Simulation summary

When CaSO4 (Cmcm) at ambient pressure is measured, the volume is 12.72 Å³/atom (diffraction).
Task: estimate the GGA-PBEsol result for CaSO4 (F-43m) (at 1 GPa).
Answer: volume 24.8 Å³ per atom